compound, symmetry, system, theory, remark, result, expt.
Ca5B3O9F, Cm, +1.5% uniaxial strain along [010], PBEsol, -, εs 11.7, -
BeZnGe2As4, "I-4, #82", +1% uniaxial strain parallel to [110], WC, -, theoretical min. direct gap 0.675 eV, -
HgGaAlS3Se, P1, -, MS2, doubtful: it includes the strain energy of another functional's geometry, enthalpy of formation -0.75 eV per atom, -
Ti2RhC, "P63/mmc, #194", -, r²SCAN, -, enthalpy of formation -0.85 eV per atom, -
MgPb3S3Se, "R3m, #160", -, HSE06, -, theoretical energy band gap 0.73 eV, -
magnesium molybdate, "Cmcm, #63", -, SCAN, -, mean atomic volume 12.8 Å3/atom, "MgMoO4 (C2/m): volume 13.23 Å³/atom (293 K, diffraction)"
NaBrCl2, "R-3m, #166", -, LDA, without LO-TO splitting, highest-frequency Γ mode without LO–TO splitting 282 cm-1, -
Zr2Pt2Se7Te, P3m1, "+1.5% uniaxial strain along [1-100], other dimensions held", rVV10, -, density of electronic states g(E) within roughly 0.4 eV on either side of the Fermi level 0.312 states/eV per atom; ΔE vs. the undeformed cell 2.034 meV per atom; uniaxial stress σ (positive in tension) 1.730 GPa, -
FrLuO2, P63/mmc, -, r2SCAN+D3(BJ), without LO-TO splitting, highest-frequency Γ mode without LO–TO splitting 477 cm-1, -
wurtzite cadmium selenide, "P63mc, #186", biaxially strained by +2% in the (10-10) plane, HSEsol, -, lowest ω_opt(Γ) (< 0 if imaginary) 37.52 cm-1, -
Ru2AgCu3, "Amm2, #38", under 3 GPa pressure, PBEsol, -, mean atomic volume 13.0 Å3/atom, -
potassium magnesium vanadate, "Cmcm, #63", -, PBEsol, -, lowest ω_opt(Γ) (< 0 if imaginary) -105.4 cm-1; mean high-frequency relative permittivity 3.430; direction-averaged n(0) 1.852, -
ScIn2Al, "P4/mmm, #123", -, PET-OMAD-S (machine-learned potential), -, enthalpy of formation -0.36 eV per atom, -
NbTa2W3, Amm2, -, PET-MAD-S 1.6 (machine-learned potential), -, shear modulus (VRH average) 70.72 GPa; Hill Young's modulus EH 187.1 GPa; Poisson's ratio (Voigt–Reuss–Hill average) 0.323; isotropic aggregate VP 4.055 km/s; transverse acoustic velocity vT in polycrystalline form 2.073 km/s; ΘD (elastic) 269.3 K, -
Sr2BiSbO6, "R-3, #148", -, SCAN+rVV10, -, mean atomic volume 14.7 Å3/atom, -
Al2SeSBr2, "P-1, #2", -, LDA, doubtful: it relaxed to a cell whose proportions differ from the given one's by over 8%, mean atomic volume 25.3 Å3/atom, -
La2Rh4Zn5In, "Cmmm, #65", -, r²SCAN, -, enthalpy of formation -0.56 eV per atom, -
NaLaBi2O6, "R3, #146", -, DD-RSH-CAM, -, theoretical min. direct gap 2.353 eV, -
HfAg, "Pmma, #51", -, PET-OMAD-S (machine-learned potential), -, lowest ω_opt(Γ) (< 0 if imaginary) 52.00 cm-1, -
ZrAs2O6F2, "P-3m1, #164", -, HSE06+D3, -, lattice parameter a 5.683 Å; D_calc 3.655 g/cm³; average nearest-neighbour interatomic distance 1.700 Å; shortest F–neighbor distance in the first coordination shell 1.705 Å; first-shell F bond distance (max.) 1.705 Å, -
Sc2In3N5, "Imm2, #44", -, MACE-MPA-0 (machine-learned potential), -, mean atomic volume 15.6 Å3/atom, -
PdGa, "P213, #198", constrained to the PdAl lattice, r²SCAN, -, electrical resistivity at 300 K 13.4 μΩ-cm, -
Ag5In, "P-62m, #189", -, r²SCAN, -, density of electronic states g(E) within roughly 0.2 eV on either side of the Fermi level 0.263 states/eV per atom, -
InAlP2, "P-4m2, #115", "+3% biaxial strain parallel to (001), zero out-of-plane strain", HSE06, -, theoretical energy band gap 2.20 eV, "Al0.5In0.5P (alloy, F-43m): smallest direct gap 2.61 eV (film, 6e+17 carriers per cm³, p-type cladding layer in laser structure, photoreflectance)"